Calculated properties

Calculations on monoclinic Ni₄B₃ (space group C2/c, no. 15) ((100) in-plane biaxial strain of +2%) with PBE yield a volume of 8.8 Å³/atom. As measured, unstrained Ni4B3 (C2/c) has a volume of 8.52 Å³/atom (diffraction).
With PBEsol, we obtain for monoclinic SnGe₃Si₁₂ (space group Cm, no. 8) ((100) in-plane biaxial strain of +0.8%) a longest distance from Ge to its first shell of neighbours of 2.449 Å and a strain normal to the (100) plane of -0.506 %.
With PBEsol, we obtain for sphalerite (ZnS) ((001) in-plane biaxial strain of -3.6%) a volume of 18.6 Å³/atom. As measured, unstrained ZnS (F-43m) has a volume of 19.78 Å³/atom (diffraction).
With LDA, we obtain for tetragonal CdIn₂Te₄ (space group I4̄, no. 82) (in the CdGa₂Te₄ lattice) (remark: doubtful) a mean electronic relative permittivity of 12.44 and a long-wavelength refractive index (mean over directions) of 3.527.
Calculations on In4SbAs3 (space group P-43m) with PBE yield a lattice constant a of 6.285 Å, a density of 5.389 g/cm³ and a mean distance to the nearest neighbour of 2.708 Å.
With vdW-DF-cx, we obtain for monoclinic Al₈Te₂Se₃S₃ (space group Cm, no. 8) ((100) in-plane biaxial strain of -2.25%) an electron effective mass of 0.47 m_e.
Calculations on tetragonal InScN₂ (space group P4̄m2, no. 115) with PBEsol yield a formation energy of -0.88 eV/atom.
With PBEsol, we obtain for trigonal Al₃N₂As (space group P3m1, no. 156) a bulk modulus of 124 GPa.
Calculations on tetragonal CsRbH₂ (space group P4/mmm, no. 123) with PET-OMat-S (machine-learned potential) yield a shear modulus (Hill average) of 7.09 GPa, a Young's modulus (Hill average) of 17.86 GPa, an elastic constant C11 of 43.03 GPa, an elastic constant C12 of -3.26 GPa, an elastic constant C13 of -2.59 GPa and an elastic constant C33 of 42.03 GPa.
Calculations on InSn (space group C222) with PBEsol yield a formation energy of 0.02 eV/atom.
Calculations on tetragonal Ir₂ZnB₂ (space group I4/mmm, no. 139) (biaxially strained by -3.6% in the (001) plane, cell otherwise fixed) with PET-OMAD-S+D3(BJ) (machine-learned potential) (remark: without LO-TO splitting) yield a highest zone-center phonon of 788 cm-1.
With MEAM (force field), we obtain for rhombohedral CoCu (space group R3̄m, no. 166) (remark: without LO-TO splitting) a highest zone-center phonon of 231 cm-1.
Calculations on hexagonal Be₂Hf₂AlSb (space group P6̄m2, no. 187) ((0001) in-plane biaxial strain of +1.6%) with LDA yield a density of states within about 0.2 eV of the Fermi level of 0.202 states/eV per atom, an energy relative to the unstrained cell of 5.651 meV/atom and a mean in-plane stress, positive in tension of 3.590 GPa.
With MACE-MPA-0 (machine-learned potential), we obtain for trigonal Mg₂GeO₄ (space group P3̄m1, no. 164) ((0001) in-plane biaxial strain of -0.5%) a volume of 11.3 Å³/atom. When unstrained Mg2GeO4 (Fd-3m) is measured, the volume is 10.01 Å³/atom (diffraction).
With non-SCC DFTB (tight binding), we obtain for orthorhombic SiO₂ (space group Pna2₁, no. 33) (uniaxial strain ε = -1.5% along [001]) a volume of 13.7 Å³/atom. Experimentally, unstrained SiO2 (P3121) has a volume of 12.62 Å³/atom (diffraction).
With revPBE, we obtain for Ni4N (space group Pm-3m) a magnetic moment of 0.36 μB/atom.
With PBEsol, we obtain for tetragonal MnPtNi₆ (space group P4/mmm, no. 123) (uniaxial strain ∥ [110]: +2%, transverse dimensions constant) a magnetic moment of 0.86 μB/atom.
With r2SCAN0, we obtain for orthorhombic Ga₄P₂AsSb (space group Pmm2, no. 25) ((100) in-plane biaxial strain of +1%) a calculated smallest direct gap of 1.785 eV.
Calculations on monoclinic Ba₂CaV₃O₉ (space group C2/m, no. 12) with PBE+U yield a lattice constant a of 9.925 Å, a lattice constant b of 5.723 Å, a lattice constant c of 14.62 Å and a β of the conventional cell of 101.1 °.
Calculations on orthorhombic InPbI₃ (space group Cmcm, no. 63) with PET-MAD-S 1.6 (machine-learned potential) yield a formation energy of -0.82 eV/atom.
Calculations on tetragonal IrMn (space group P4/mmm, no. 123) (biaxially strained by +2.4% in the (001) plane, cell otherwise fixed) with SevenNet-l3i5 (machine-learned potential) yield an energy relative to the unstrained cell of 20.65 meV/atom and a mean in-plane stress, positive in tension of 8.553 GPa.
With revPBE, we obtain for tetragonal Mg₄SnGe (space group P4/mmm, no. 123) (remark: without LO-TO splitting) a highest zone-center phonon of 293 cm-1.
Calculations on trigonal Ni₂AgInBi (space group P3m1, no. 156) with SevenNet-0 (machine-learned potential) (remark: without LO-TO splitting) yield a highest zone-center phonon of 169 cm-1.
With MACE-MPA-0+D3(BJ) (machine-learned potential), we obtain for rhombohedral InAlO₃ (space group R3̄c, no. 167) a volume of 10.0 Å³/atom.
With PBE, we obtain for tetragonal HfTi₂C₃ (space group I4/mmm, no. 139) a volume of 11.1 Å³/atom.
With r²SCAN, we obtain for orthorhombic GeSiCSn (space group Pmm2, no. 25) a lattice constant a of 3.255 Å, a lattice constant b of 3.955 Å, a lattice constant c of 5.579 Å, a density of 5.350 g/cm³, a mean distance to the nearest neighbour of 2.118 Å and a shortest distance from C to its first shell of neighbours of 1.907 Å.
Calculations on monoclinic In₄Ga₂P₃As₃ (space group Cm, no. 8) ((001) in-plane biaxial strain of -3%) with LDA yield a longest distance from As to its first shell of neighbours of 2.588 Å and a strain normal to the (001) plane of 2.224 %.
With MACE-MPA-0 (machine-learned potential), we obtain for tetragonal BaSrTi₂O₆ (space group P4/mmm, no. 123) (uniaxial strain ε = +2% along [110]) an energy relative to the unstrained cell of 3.408 meV/atom and a uniaxial stress, positive in tension of 4.200 GPa.
With PET-OMat-S (machine-learned potential), we obtain for tetragonal InGa₂Al₅N₈ (space group P4̄2m, no. 111) an elastic constant C44 of 149.9 GPa.
Calculations on monoclinic HfTi₃O₈ (space group C2/m, no. 12) (uniaxial strain ε = +1.6% along [001]) with HSE06+D3(BJ)-ATM yield a calculated band gap of 3.43 eV.
Calculations on h-BN (uniaxial strain ε = -1.6% along [112̄0]) with rev-vdW-DF2 yield an energy relative to the unstrained cell of 6.262 meV/atom and a uniaxial stress, positive in tension of -13.92 GPa.
Calculations on rhombohedral La₂FeAlO₆ (space group R3̄, no. 148) with MACE-MPA-0 (machine-learned potential) (remark: without LO-TO splitting) yield a highest zone-center phonon of 586 cm-1.